Calculated properties

compound & symmetry & system & method & remark & result & lab value \\
\hline
tetragonal CuH$_{2}$ & P4$_{2}$/mnm & - & PBE+D3 & doubtful: it relaxed to a cell whose proportions differ from the given one's by over 8% & density of states within about 0.2 eV of the Fermi energy 0.159 states/eV per atom & - \\
rhombohedral Sb$_{2}$RuFeO$_{6}$ & R3 & - & WC & - & net magnetization 0.4 μ_B/atom & - \\
monoclinic TaFe$_{3}$Na$_{2}$O$_{8}$ & C2/m & - & PBE+U & - & net magnetization 0.4 μ_B/atom & - \\
TaO2F & P42/mmc & at 3 GPa & PBE & doubtful & m$_{e}$* 0.56 mₑ & - \\
orthorhombic NiCoFe$_{2}$ & Pmmm & (100) in-plane biaxial strain of +1% & PBEsol & - & a-axis length 2.463 Å; lattice parameter b 3.512 Å; cell parameter along the c axis 5.045 Å; volumetric mass density 8.726 g/cm3; average nearest-neighbor distance ⟨d$_{NN}$⟩ 2.463 Å; shortest Ni nearest-neighbour distance 2.463 Å & - \\
orthorhombic AlB$_{2}$N$_{3}$ & Cmc2$_{1}$ & - & PET-MAD-S 1.6 (machine-learned potential) & - & V/N 7 Å³ per atom & - \\
orthorhombic Al$_{4}$Co & Ccce & - & PBE & - & density of states within about 0.2 eV of the Fermi energy 0.663 states/eV per atom & - \\
TaSiGe2 & R3m & - & WC & - & computed band gap 0.0 eV & - \\
tetragonal InSc$_{2}$YN$_{4}$ & I4/mmm & -0.8% [110] uniaxial strain & PBE & - & strain energy 0.794 meV/atom; uniaxial tensile stress (negative in compression) -2.356 GPa & - \\
GeSSe & - & sheet & HSE06 & - & computed direct band gap 1.487 eV & - \\
trigonal In$_{2}$AsSb & P3m1 & -3% [0001] uniaxial strain & HSE03 & - & computed band gap 0.0 eV & InAs0.50Sb0.50 (alloy, zinc blende, F-43m): band gap 0.11 eV (film, 5 K, magneto-infrared transmission) \\
rhombohedral V$_{3}$Hf$_{2}$N$_{5}$ & R$\bar{3}$m & - & MACE-MPA-0 (machine-learned potential) & without LO-TO splitting & top zone-centre optical mode 514 cm^-1 & - \\
NbTa5IrPt & Pmm2 & +2% biaxial strain in the (100) plane & r2SCAN & - & distance from tantalum to the furthest atom in its first coordination sphere 3.211 Å; perpendicular strain ε$_{⊥}$ along the (100) normal -1.050 % & - \\
trigonal MnHgSSe & P3m1 & - & WC & not the ground state; doubtful & density of states within about 0.2 eV of the Fermi energy 0.034 states/eV per atom; spin polarization P close to the Fermi level 50.47 % & - \\
Hf2TiVO8 & P2 & - & r2SCAN & - & V/N 12 Å³ per atom & - \\
tetragonal AlScYN$_{3}$ & I4mm & at a pressure of 9 GPa & PBE & - & V/N 11 Å³ per atom & - \\